1. AlSiSe3 in P-31m, trigonal: r²SCAN+rVV10 calculated minimum vertical gap between the valence and conduction bands 2.57 eV
2. Li6Mn15O32 in C2/m, monoclinic: r²SCAN+U calculated minimum vertical gap between the valence and conduction bands 1.01 eV
3. KNaNdNbO5 in P4/nmm, tetragonal: HSE (remark: 4f levels left out) calculated minimum vertical gap between the valence and conduction bands 4.89 eV
4. Mg4VO5 in I4/m, tetragonal: HSE calculated minimum vertical gap between the valence and conduction bands 3.33 eV
5. BeCdSi2P4 in I-4: HSE calculated minimum vertical gap between the valence and conduction bands 2.06 eV, volumetric mass density 3.32 g/cc
6. BaLa2ZnO5 in I4/mcm: HSE calculated minimum vertical gap between the valence and conduction bands 4.92 eV
7. Mg4Te3S in Pmm2, orthorhombic: HSE calculated minimum vertical gap between the valence and conduction bands 2.72 eV, calculated E_g (with SOC) 2.54 eV
8. Bi4Te3S3 in R3m, rhombohedral: HSE calculated minimum vertical gap between the valence and conduction bands 0.66 eV, calculated E_g (with SOC) 0.09 eV [experiment: Bi2Te1.5S1.5 (alloy, R-3m): band gap 0.2 eV (ARPES at 10-80 K)]